r²SCAN predicts that cubic TaZn$_2$ (#227) has a density of states within about 0.2 eV of the Fermi energy of 0.363 states/eV per atom.
PBE predicts that ZrCo4Ga8 (I4/mmm) has a unit-cell edge length a of 8.428 angstrom and a cell length c of 5.151 angstrom.
PBEsol gives hexagonal RuSiZr (#189) a mean atomic volume of 15.6 Å3/atom. Experiment gives it a volume of 15.78 Å³/atom (diffraction).
optB88-vdW predicts that hexagonal MoSe$_2$TaTe$_2$ (#187) has a mean atomic volume of 24.9 Å3/atom.
GFN1-xTB (tight binding) predicts that diamond cubic Sn (+1.6% uniaxial strain along [001], other dimensions held) has a lowest zone-centre optic mode frequency (negative when imaginary) of 209.9 cm-1.
PBEsol gives tetragonal InLaO$_8$V$_2$ (#119) a mean atomic volume of 13.6 Å3/atom.
revPBE gives tetragonal Ga$_2$S$_2$Te (#109) (at 4 GPa) a mean atomic volume of 24.6 Å3/atom.
PBE predicts that trigonal Mo$_2$Se$_3$Te (#156) (+2.4% biaxial strain in the (0001) plane) has a direction-averaged hole mass m$_h$ (harmonic mean) of 0.961 mₑ.